| Compound | Space group | Case | Theory | Remark | Result | experimental value |
|---|---|---|---|---|---|---|
| Cu3As | P63/mmc | (0001) surface | RPBE | - | adsorption energy of O by RPBE 0.95 eV | - |
| karrooite (MgTi2O5) | Cmcm | - | DD-RSH-CAM | - | computed band gap 5.9 eV | band gap = 3.6 eV (298 K) |
| cubic AuPtNb₆ | Pm3̄ | - | DFT-r2SCAN | - | bulk modulus 205 GPa | - |
| rhombohedral SiAs₂Te₄ | R3̄m | - | rev-vdW-DF2 | - | density 6.07 g/cm³; energy above competing phases 68 meV/atom; states at Fermi level 0.04 per eV per atom | - |
| Pd4PbGeAs2 | Pm | - | r²SCAN+rVV10 | - | magnetic moment 0.0 μB/atom | - |
| Hf3Si | P42/n | - | r²SCAN+rVV10 | - | formation energy -0.6 eV/atom | - |
| ilmenite-type ZnSnO3 | R-3 | - | DFT-r2SCAN | - | volume 11 Å³/atom | - |
| Y2InSe | Cmcm | - | r²SCAN+rVV10 | - | volume 26 Å³/atom | - |
| tetragonal NbTl₂OF₅ | I4mm | (100) surface | HSE06, as a correction to r²SCAN+rVV10 | the crystal distorts in a learned potential | ionisation energy by HSE06 at the most stable face 8.53 eV; electron affinity by HSE06 2.88 eV | - |
| orthorhombic Cu₆Pd₆La | Immm | (001) surface | DFT-r2SCAN | - | surface energy 1.4 J/m2 | - |
| tetragonal Ga₄Ti₂Zr | I4/mmm | (101) surface | DFT-r2SCAN | - | adsorption energy of F by r2SCAN -1.782 eV | - |
| chalcopyrite CdSiAs2 | I-42d | - | r²SCAN+rVV10 | - | bulk modulus 71 GPa | - |
| VMnCoGa | P-43m | - | DFT-r2SCAN | - | largest atomic moment 2.65 μB; magnetisation 0.01 T; size of the spin polarisation at Fermi level 70 % | VMnCoGa (alloy, Fm-3m): saturation moment per atom = 0.0925 μB (5 K, magnetization) |
| rhombohedral Zn₃Au₆Sr₂ | R3̄c | - | RPBE | - | adsorption energy of H by RPBE -0.08 eV; adsorption energy of H less that of OH by RPBE 0.70 eV | - |
| hexagonal Mg₅Sr | P6/mmm | - | DFT-r2SCAN | - | density 2.09 g/cm³; energy above competing phases 20 meV/atom; cohesive energy 1.78 eV/atom; states at Fermi level 0.52 per eV per atom | - |
| hexagonal Zr₄CdN₃ | P6₃/mmc | (0001) surface | DFT-r2SCAN | - | surface energy 1.5 J/m2 | - |